Computed values

r2SCAN meta-GGA gives Tl31In(P2O7)8 in P3 a calculated energy gap of 2.41 eV. HSE06 hybrid DFT predicts that K₄FeSb₃S₈ in P-1, no. 2 has a calculated energy gap of 2.15 eV. an optimally tuned hybrid with spin-orbit coupling predicts that Sr₃PbO₄ in Fmm2, no. 42 has a calculated energy gap of 3.30 eV. r2SCAN meta-GGA gives Mg₂GeO₄ in Imma, no. 74 a calculated energy gap of 3.81 eV. In experiments on Mg2GeO4 (spinel, Fd-3m), the optical gap is 5.1 eV (film, spectroscopic ellipsometry). HSE06 hybrid DFT gives Hf3Au4Sn4 in I-42m a calculated energy gap of 0.56 eV. HSE06 hybrid DFT predicts that orthorhombic LiMgN has a calculated energy gap of 3.48 eV. Experiment gives LiMgN (alloy, Fm-3m) a band gap of 3.2 eV (photoacoustic spectroscopy). HSE06 hybrid DFT gives SrCa₃Hf₄O₁₂ in Pm, no. 6 a calculated energy gap of 6.07 eV. HSE06 hybrid DFT gives Cr₂₂VReO₇₂ in Pm, no. 6 a calculated energy gap of 1.36 eV. HSE06 with spin-orbit coupling predicts that NiHfS₂ in P3m1, no. 156 has a calculated energy gap of 0.66 eV. HSE06+D3 predicts that CdPtW₃Se₁₂ in P312, no. 149 has a calculated energy gap of 1.07 eV. HSE06 hybrid DFT gives CuHfNSe in R-3m, no. 166 a calculated energy gap of 1.16 eV. HSE06 hybrid DFT predicts that KPb₄Sn₁₀MoTe₁₆ in P4/mmm, no. 123 has a calculated energy gap of 0.00 eV. r2SCANh predicts that CoVO₄ in Cmcm, no. 63 has a calculated energy gap of 2.44 eV. HSE06 hybrid DFT predicts that LiAgGa₂O₄ in P6₃/mmc, no. 194 has a calculated energy gap of 2.99 eV. HSE06 hybrid DFT gives Mg₆TiO₈ in C2/m, no. 12 a calculated energy gap of 4.44 eV. HSE06 hybrid DFT gives ordered Ba₀.₂Ca₀.₈O in R-3m, no. 166 a calculated energy gap of 3.75 eV. HSE06 hybrid DFT predicts that KAgS in Cmcm has a calculated energy gap of 3.12 eV. r2SCAN meta-GGA gives CuAlSi₂TeS₅ in P2, no. 3 a calculated energy gap of 1.78 eV. HSE06 hybrid DFT predicts that ordered Mg₀.₅Zn₀.₅As in Pca2₁, no. 29 has a calculated energy gap of 1.05 eV. r2SCANh predicts that Bi₅Ti₂Ta₁₅Nb₂O₅₄ in P1, no. 1 has a calculated energy gap of 3.38 eV. DD-r2SCANH with spin-orbit coupling predicts that PbIn₁₆Se₇S₁₆ in Cmm2, no. 35 has a calculated energy gap of 2.42 eV. HSE06 hybrid DFT predicts that Li₂Mg₂₂N₇F₂₅ in Amm2, no. 38 has a calculated energy gap of 5.19 eV. HSE06 hybrid DFT predicts that MgGa₂Te₄ in I-4, no. 82 has a calculated energy gap of 2.25 eV. HSE06 hybrid DFT predicts that Bi2Ge4O11 in P42/m has a calculated energy gap of 4.62 eV. GW (G₀W₀@r2SCAN) gives CaO a calculated energy gap of 6.45 eV. Measurements on it find a band gap of 7.0 eV. HSE06 hybrid DFT gives BiIn₂S₄ in Imma, no. 74 a calculated energy gap of 0.00 eV. HSE06+D3 predicts that Mn₁₆O₄₈ICl₁₅ in Pm, no. 6 has a calculated energy gap of 2.11 eV. HSE06 hybrid DFT gives Sr₆Mg₂Sb₂Te₅ in R-3m, no. 166 a calculated energy gap of 1.75 eV. r2SCAN+rVV10 gives CrSe₂ in Fd-3m, no. 227 a calculated energy gap of 0.00 eV. Experimentally, CrSe2 (1H (trigonal prismatic) monolayer, P63/mmc) has a band gap of 0.75 eV (monolayer, film, nanostructure, scanning tunneling spectroscopy). r2SCAN+rVV10 predicts that HgZn₁₃Ga₂Al₂S₁₆Cl₈ in P-4, no. 81 has a calculated energy gap of 2.13 eV. G0W0 with spin-orbit coupling gives Mg₁₆PdTi₁₅O₄₈ in R3, no. 146 a calculated energy gap of 3.76 eV. HSE06 hybrid DFT gives Li₂Si₄O₉ in P-1, no. 2 a calculated energy gap of 7.05 eV.